DFT results

Within MACE-MPA-0 (machine-learned potential), Ti$_{5}$Ir [Cmmm, no. 65] is found to have a frequency of the lowest Γ-point optical mode (negative values denote imaginary frequencies) of 97.66 cm-1. Rb$_{2}$PI$_{5}$ [I4mm, no. 107] was studied in HSE, where its frequency of the lowest Γ-point optical mode (negative values denote imaginary frequencies) equals 13.00 cm-1. LaNiO$_{3}$ [Imma, no. 74] ([010], [001] shear strain component = +1.5%) was studied in r²SCAN, where its frequency of the lowest Γ-point optical mode (negative values denote imaginary frequencies) equals 59.58 cm-1. Within GGA-PBEsol, MnIr$_{2}$ [Cmmm, no. 65] (ε_[010] = +1.2%, uniaxial) is found to have a frequency of the lowest Γ-point optical mode (negative values denote imaginary frequencies) of 102.3 cm-1. ScIr$_{2}$Ga [Fm-3m, no. 225] was studied in LDA, where its frequency of the lowest Γ-point optical mode (negative values denote imaginary frequencies) equals 161.7 cm-1. monoclinic CoAs$_{2}$ (ε_[010] = +0.5%, uniaxial) was studied in r²SCAN, where its frequency of the lowest Γ-point optical mode (negative values denote imaginary frequencies) equals 105.9 cm-1, its isotropic average of the lattice thermal conductivity tensor at 300 K equals 26.04 W/m-K and its mean κ$_{lat}$ of the monoisotopic crystal at T = 300 K equals 26.04 W/m-K. When unstrained CoAs2 (P21/c) is measured, the thermal conductivity is 11.7 W/(m K) (polycrystal, 300 K, total thermal conductivity). Within GGA-PBEsol, CaMn$_{2}$P$_{2}$ [P-3m1, no. 164] is found to have a frequency of the lowest Γ-point optical mode (negative values denote imaginary frequencies) of 156.0 cm-1. Sn5SSeTe3 [Cm] (on the lattice of Ge5SSeTe3) was studied in PET-MAD-S 1.6 (machine-learned potential), where its frequency of the lowest Γ-point optical mode (negative values denote imaginary frequencies) equals 45.50 cm-1. Within HSE03, Rh$_{2}$In$_{3}$ [P-3m1, no. 164] (P = 16 GPa) is found to have a frequency of the lowest Γ-point optical mode (negative values denote imaginary frequencies) of 122.6 cm-1. Pt$_{2}$CuZn [Cmmm, no. 65] was studied in GGA-PBEsol, where its frequency of the lowest Γ-point optical mode (negative values denote imaginary frequencies) equals 28.91 cm-1, its electron-phonon coupling constant λ equals 0.156 and its average distance an electron travels between collisions at 300 K equals 24.31 nm. Within vdW-DF-cx, NOIF$_{4}$ [I4cm, no. 108] (P = 3 GPa) is found to have a frequency of the lowest Γ-point optical mode (negative values denote imaginary frequencies) of 53.98 cm-1. Sc$_{2}$O$_{2}$Se [P-3m1, no. 164] was studied in PET-MAD-S 1.6 (machine-learned potential), where its frequency of the lowest Γ-point optical mode (negative values denote imaginary frequencies) equals 140.2 cm-1, its isotropic average of the lattice thermal conductivity tensor at 300 K equals 11.06 W/m-K, its lattice thermal conductivity κ$_{⊥}$ (normal to c) at 300 K equals 11.63 W/m-K, its lattice contribution to the c-axis thermal conductivity at 300 K equals 9.922 W/m-K and its mean κ$_{lat}$ of the monoisotopic crystal at T = 300 K equals 11.43 W/m-K. Within GGA-PBEsol, HfTiAu$_{2}$ [P4mm, no. 99] ((001) biaxial strain, ε$_{∥}$ = -2.25%, ε$_{⊥}$ = 0) is found to have a frequency of the lowest Γ-point optical mode (negative values denote imaginary frequencies) of 111.4 cm-1. Within HSE, SrLaNaSSe2 [Cmcm] is found to have a frequency of the lowest Γ-point optical mode (negative values denote imaginary frequencies) of 30.15 cm-1. Within GGA-PBEsol, wurtzite GaP [P6$_{3}$mc, no. 186] ((11-20) in-plane biaxial strain of -1.5%) is found to have a frequency of the lowest Γ-point optical mode (negative values denote imaginary frequencies) of 69.40 cm-1, an isotropic average of the lattice thermal conductivity tensor at 300 K of 108.5 W/m-K, a lattice thermal conductivity κ$_{⊥}$ (normal to c) at 300 K of 111.7 W/m-K, a lattice contribution to the c-axis thermal conductivity at 300 K of 102.3 W/m-K and a mean κ$_{lat}$ of the monoisotopic crystal at T = 300 K of 120.1 W/m-K. In experiments on GaP (F-43m), the thermal conductivity is 110 W/(m K) (298 K, undoped). In experiments on unstrained GaP (F-43m), the thermal conductivity is 110 W/(m K) (300 K) and the thermal conductivity is 77 W/(m K) (300 K, handbook value). KAgZn$_{3}$O$_{4}$ [Cm, no. 8] was studied in r²SCAN, where its frequency of the lowest Γ-point optical mode (negative values denote imaginary frequencies) equals -41.78 cm-1.